wolframite-type magnesium molybdate, Si_O (next to 1 Mg and 2 Mo), 1 out of 16 by DFT-PBEsol (remark: doubtful: the cell isn't fully relaxed) → theoretical width of the largest electronic gap close to E_F 0.823 eV, theoretical energy gap between occupied and unoccupied states 0.051 eV; vs expt.: MgMoO4 (C2/m): optical gap = 4.97 eV (the energy at which the edge's Urbach tails converge, from 100 to 500 K, by optical absorption, on a single crystal)
ordered Hg₀.₇₅Zn₀.₂₅Te (No. 38), V_Te⁰ (next to 4 Hg), simulation box of 32 atoms by DFT-HSE06 → theoretical width of the largest electronic gap close to E_F 1.072 eV, theoretical energy gap between occupied and unoccupied states 1.072 eV
ordered Mg₀.₅Zn₀.₅O (No. 129) by DFT-HSE06 → theoretical width of the largest electronic gap close to E_F 3.848 eV, theoretical energy gap between occupied and unoccupied states 3.848 eV; vs expt.: Mg0.5Zn0.5O (alloy, P63mc): band gap = 4.5 eV (film)
Ga2Al5N7 (C2/m), O substituting for N (next to 5 Al and 1 Ga), 14.3% O by DFT-HSE06 → theoretical width of the largest electronic gap close to E_F 3.053 eV, theoretical energy gap between occupied and unoccupied states 0.000 eV
Hf₃Sr₂O₈ (No. 12), Se_O (site 2 of 3), 1 out of 16 by DD-RSH-CAM → theoretical width of the largest electronic gap close to E_F 6.046 eV, theoretical energy gap between occupied and unoccupied states 6.046 eV
2H-YCuO2 (P63/mmc), Ge substituting for Cu, 1 in 8 by vdW-DF (remark: doubtful) → theoretical width of the largest electronic gap close to E_F 0.749 eV; vs expt.: undoped YCuO2 (phase not stated): optical gap = 3.5 eV
MnSb₄Se₇ (No. 12), Cuᵢ⁰, simulation box of 36 atoms by DFT-HSE06 (remark: not the ground state) → theoretical width of the largest electronic gap close to E_F 0.525 eV, theoretical energy gap between occupied and unoccupied states 0.206 eV, total magnetic moment per cell 14 Bohr magnetons, largest single-site spin moment (m_max) 4.581 Bohr magnetons
Y₂C₃N₆ (No. 12) by HISS → theoretical width of the largest electronic gap close to E_F 4.147 eV, theoretical energy gap between occupied and unoccupied states 4.147 eV
ordered Rb₀.₇₅K₀.₂₅H (No. 221), V_H⁰ (next to 6 Rb), simulation box of 32 atoms by DFT (LDA) → theoretical width of the largest electronic gap close to E_F 2.222 eV, theoretical energy gap between occupied and unoccupied states 0.022 eV
PbSb2O6-type manganese antimonate, Mn_Sb⁰, simulation box of 27 atoms by DFT-r2SCAN → theoretical width of the largest electronic gap close to E_F 1.451 eV, theoretical energy gap between occupied and unoccupied states 0.000 eV; vs expt.: MnSb2O6 (P321): band gap = 1.78 eV (nanostructure, photoacoustic spectroscopy)
alpha-NiMoO4 (C2/m), Ta substituting for Ni (site 1 of 2), 1 in 4 by DFT-r2SCAN (remark: doubtful) → theoretical width of the largest electronic gap close to E_F 0.992 eV; vs expt.: undoped NiMoO4 (C2/m): band gap = 2.0 eV
Sn₅MgTe₆ (No. 12), Ga_Sn (site 2 of 3), 1 out of 15 by DFT-HSE06 → theoretical width of the largest electronic gap close to E_F 0.291 eV, theoretical energy gap between occupied and unoccupied states 0.000 eV
AgTe₃I (No. 53), S_Te (3-fold site), 1 out of 24 by DFT-HSE06 → theoretical width of the largest electronic gap close to E_F 1.711 eV, theoretical energy gap between occupied and unoccupied states 1.711 eV
ordered Sn₀.₇₅Ge₀.₂₅S₀.₇₅Se₁.₂₅ (No. 156), Nb_Sn (site 2 of 3), 1 out of 12 by r²SCAN+rVV10 → theoretical width of the largest electronic gap close to E_F 0.214 eV, theoretical energy gap between occupied and unoccupied states 0.000 eV
indium vanadate-I, Ti_In (site 2 of 2), 1 out of 4 by DD-r²SCANH → theoretical width of the largest electronic gap close to E_F 3.391 eV, theoretical energy gap between occupied and unoccupied states 3.391 eV, total magnetic moment per cell 1 Bohr magnetons, largest single-site spin moment (m_max) 0.772 Bohr magnetons
AgYBaS₂Se (No. 63) by M05 → theoretical width of the largest electronic gap close to E_F 3.540 eV, theoretical energy gap between occupied and unoccupied states 3.540 eV
SnSe (tin monoselenide), Ag_Sn in a sheet, 1 out of 18 by DFT-HSE06 → theoretical width of the largest electronic gap close to E_F 1.116 eV, theoretical energy gap between occupied and unoccupied states 0.000 eV
AlB₂PAs₂ (No. 44), S_As, 1 out of 18 by DFT-r2SCAN → theoretical width of the largest electronic gap close to E_F 0.952 eV, theoretical energy gap between occupied and unoccupied states 0.000 eV
TiPtS3Se (Cm), neutral S vacancy (site 1 of 3), 36-atom cell by DD-r²SCANH+SOC → theoretical width of the largest electronic gap close to E_F 0.713 eV, theoretical energy gap between occupied and unoccupied states 0.713 eV
Zn₂Cd₄S₅Te (No. 8), V_Cd⁰ (site 2 of 4), simulation box of 24 atoms by r²SCANh (remark: doubtful: a hybrid seldom loses a moment, so this one has probably kept a false state from its start) → theoretical width of the largest electronic gap close to E_F 1.851 eV, theoretical energy gap between occupied and unoccupied states 0.000 eV, total magnetic moment per cell 0.000 Bohr magnetons, largest single-site spin moment (m_max) 0.111 Bohr magnetons
Ga₂SSe₂ (No. 9) by optB88-vdW → theoretical width of the largest electronic gap close to E_F 1.443 eV, theoretical energy gap between occupied and unoccupied states 1.443 eV
Zn₄HgCdS₆ (No. 156) by sX-LDA → theoretical width of the largest electronic gap close to E_F 1.621 eV, theoretical energy gap between occupied and unoccupied states 1.621 eV
HCrO₂ (No. 9), V_Cr⁰, simulation box of 32 atoms by r²SCAN+rVV10 (remark: doubtful: the moment doesn't fit the electron count, so bands are partly filled on this k-mesh) → theoretical width of the largest electronic gap close to E_F 1.330 eV, theoretical energy gap between occupied and unoccupied states 0.000 eV; vs expt.: HCrO2 (phase not stated): optical gap = 3.0 eV (n-type inner layer of passive film on Cr, pH 8.5 buffer, photocurrent spectroscopy)
Ba3Sb2O (Pbam), Si substituting for Sb (site 1 of 2), 1 in 16 by DFT-HSE06 (remark: doubtful: the run may have ended in a false, metastable or unconverged electronic or spin state) → theoretical width of the largest electronic gap close to E_F 0.361 eV, theoretical energy gap between occupied and unoccupied states 0.000 eV
BiIn₂IrO₈ (No. 65), V_O⁰ (next to 1 Bi, 1 In and 1 Ir), simulation box of 24 atoms by r²SCANh (remark: not the ground state; doubtful) → theoretical width of the largest electronic gap close to E_F 1.010 eV
alpha-potassium tetrabromozincate, V_K⁰ (site 1 of 2), simulation box of 28 atoms by DFT-HSE06 → theoretical width of the largest electronic gap close to E_F 5.000 eV, theoretical energy gap between occupied and unoccupied states 0.000 eV
AlInScN₃ (No. 15), Al_In⁰, simulation box of 36 atoms by M11 → theoretical width of the largest electronic gap close to E_F 8.265 eV, theoretical energy gap between occupied and unoccupied states 8.265 eV
AgHg2InSe4 (I-42m), neutral Se interstitial, 32-atom cell by HISS → theoretical width of the largest electronic gap close to E_F 0.953 eV, theoretical energy gap between occupied and unoccupied states 0.953 eV
ordered W₀.₂₅Mo₀.₇₅Se₁.₅Te₀.₅ (No. 25), Br_Te, 1 out of 4 by HSE06+D3(BJ) → theoretical width of the largest electronic gap close to E_F 1.063 eV, theoretical energy gap between occupied and unoccupied states 0.000 eV
Ba3V2O8 (R-3m), Lu substituting for V, 1 in 4 by DFT-HSE06 (remark: doubtful: two programs disagree under PBEsol) → theoretical width of the largest electronic gap close to E_F 2.424 eV, largest single-site spin moment (m_max) 0.840 Bohr magnetons; vs expt.: undoped Ba3V2O8 (rhombohedral, R-3m): optical gap = 4.0 eV (fundamental absorption boundary, optical absorption)
NiCdF6 (R-3) by BLYP → theoretical width of the largest electronic gap close to E_F 1.262 eV, theoretical energy gap between occupied and unoccupied states 1.262 eV
Y₂GeCl₂ (No. 166) by r²SCAN+D3(BJ)-ATM → theoretical width of the largest electronic gap close to E_F 0.318 eV, theoretical energy gap between occupied and unoccupied states 0.318 eV